DFT results

With r2SCAN, we obtain for BaRh₂Ge₄S₆ (space group Pbca, orthorhombic) (remark: without LO-TO splitting) a highest zone-center phonon of 414 cm-1.
With r2SCAN+U, we obtain for MgFeInO₄ (space group Imma, orthorhombic) (remark: without LO-TO splitting) a highest zone-center phonon of 679 cm-1.
Calculations on Ba₂Cu₂Cd₂S₅ (space group C2/m, monoclinic) with r2SCAN (remark: without LO-TO splitting) yield a highest zone-center phonon of 300 cm-1.
With r2SCAN+U, we obtain for LiLa₄NiO₈ (space group Cmmm, orthorhombic) (remark: without LO-TO splitting) a highest zone-center phonon of 694 cm-1.
Calculations on YInTeO₆ (space group P3̄1c, trigonal) with r2SCAN (remark: without LO-TO splitting) yield a highest zone-center phonon of 722 cm-1.
Calculations on BaIn2O4 (space group P21/m) with r2SCAN (remark: without LO-TO splitting) yield a highest zone-center phonon of 549 cm-1.
Calculations on K₃EuV₂O₈ (space group P2₁/m, monoclinic) with r2SCAN (remark: without LO-TO splitting) yield a highest zone-center phonon of 918 cm-1.
With r2SCAN+rVV10, we obtain for Cs₂Pt₃USe₆ (space group Fmmm, orthorhombic) (remark: without LO-TO splitting) a highest zone-center phonon of 238 cm-1.
With r2SCAN, we obtain for KCuZrS₃ (space group Cmcm, orthorhombic) (remark: without LO-TO splitting) a highest zone-center phonon of 338 cm-1.
Calculations on BaGaAlO₄ (space group C2, monoclinic) with r2SCAN (remark: without LO-TO splitting) yield a highest zone-center phonon of 865 cm-1.
Calculations on Rb₃K₂PuO₆ (space group C2/m, monoclinic) with r2SCAN (remark: has imaginary modes; without LO-TO splitting) yield a highest zone-center phonon of 645 cm-1.
With r2SCAN, we obtain for Cs₃(NH₃)₄F₃ (space group I4̄3d, cubic) (remark: without LO-TO splitting) a highest zone-center phonon of 3436 cm-1.
Calculations on MnPtGeO₆ (space group P3̄1c, trigonal) with r2SCAN+U (remark: without LO-TO splitting) yield a highest zone-center phonon of 690 cm-1.
Calculations on monoclinic BaMo₂TeO₉ with r2SCAN (remark: without LO-TO splitting) yield a highest zone-center phonon of 942 cm-1.
With r2SCAN, we obtain for Li₃Sr₂C₆O₆N₆F (space group P6₃/m, hexagonal) (remark: without LO-TO splitting) a highest zone-center phonon of 1588 cm-1.
With r2SCAN+rVV10, we obtain for β-K2SO4-type Cs₂ZnCl₄ (remark: without LO-TO splitting) a highest zone-center phonon of 312 cm-1.
With r2SCAN, we obtain for inverse spinel Mg₂TiO₄ (space group Imma, orthorhombic) (remark: has imaginary modes; without LO-TO splitting) a highest zone-center phonon of 702 cm-1. In the lab, Mg2TiO4 (alloy, Fd-3m) shows a highest zone-centre phonon of 728 cm⁻¹ (Raman spectroscopy).
Calculations on Cs₂NaAsO₄ (space group P2₁/m, monoclinic) with r2SCAN (remark: without LO-TO splitting) yield a highest zone-center phonon of 814 cm-1.
Calculations on LaBiO₂Se (space group P2₁/m, monoclinic) with r2SCAN (remark: without LO-TO splitting) yield a highest zone-center phonon of 432 cm-1.
With r2SCAN, we obtain for EuRu₂As₂ (space group I4/mmm, tetragonal) (remark: without LO-TO splitting) a highest zone-center phonon of 278 cm-1.
With r2SCAN, we obtain for BaCu2As2 (space group I4/mmm) (remark: without LO-TO splitting) a highest zone-center phonon of 195 cm-1.
With r2SCAN, we obtain for MgP₄O₁₁ (space group P2₁/c, monoclinic) (remark: without LO-TO splitting) a highest zone-center phonon of 1364 cm-1.
Calculations on Ca₃La₃(BO₃)₅ (space group P6₃mc, hexagonal) with r2SCAN (remark: without LO-TO splitting) yield a highest zone-center phonon of 1341 cm-1.
With r2SCAN, we obtain for BaPdGe3 (space group I4mm) (remark: without LO-TO splitting) a highest zone-center phonon of 199 cm-1.